{"formula": "B2 TiRu", "sg": "Pm-3m", "xc": "PET-OMat-S (machine-learned potential)", "average volume per atom [Å³/atom]": 15, "measured": "volume 14.47 Å³/atom (diffraction)"}
{"formula": "ZnTe", "sg": "F-43m", "case": "-0.5% biaxial strain in the (001) plane", "xc": "LAK", "average volume per atom [Å³/atom]": 30, "measured": "unstrained ZnTe (F-43m): volume 28.08 Å³/atom (diffraction)"}
{"formula": "HgNa2O2", "sg": "I4/mmm, No. 139", "xc": "GGA-PBEsol", "average volume per atom [Å³/atom]": 15, "measured": "volume 15.58 Å³/atom (diffraction)"}
{"formula": "WTiGe", "sg": "R3m, No. 160", "xc": "GGA-PBEsol", "average volume per atom [Å³/atom]": 16}
{"formula": "LiF", "sg": "Fm-3m", "xc": "DFT-LDA", "average volume per atom [Å³/atom]": 8, "measured": "volume 8.17 Å³/atom (diffraction)"}
{"formula": "AlCu2Pt", "sg": "P-3m1, No. 164", "xc": "RPBE", "average volume per atom [Å³/atom]": 14}
{"formula": "Sr2PdO3", "sg": "Immm", "xc": "GGA-PBEsol", "average volume per atom [Å³/atom]": 15, "measured": "volume 15.05 Å³/atom (diffraction)"}
{"formula": "NbCo2Ga", "sg": "P4/mmm", "xc": "GGA-PBE", "average volume per atom [Å³/atom]": 13, "measured": "NbCo2Ga (Fm-3m): volume 13.17 Å³/atom (diffraction)"}
{"formula": "hcp Mg", "sg": "P6_3/mmc, No. 194", "xc": "LAK", "average volume per atom [Å³/atom]": 22, "measured": "volume 23.24 Å³/atom (diffraction)"}
{"formula": "tetragonal PbTiO3", "sg": "P4mm", "case": "at 10 GPa", "xc": "GGA-PBE", "average volume per atom [Å³/atom]": 12, "measured": "PbTiO3 (P4mm) at ambient pressure: volume 12.66 Å³/atom (90 K, diffraction)"}
{"formula": "Al3Ir", "sg": "P6_3/mmc, No. 194", "case": "-1.5% isotropic strain within the (0001) plane", "xc": "GGA-PBEsol", "average volume per atom [Å³/atom]": 15}
{"formula": "wurtzite ZnO", "sg": "P63mc", "xc": "DFT-LDA", "average volume per atom [Å³/atom]": 12, "measured": "volume 11.90 Å³/atom (293 K, diffraction)"}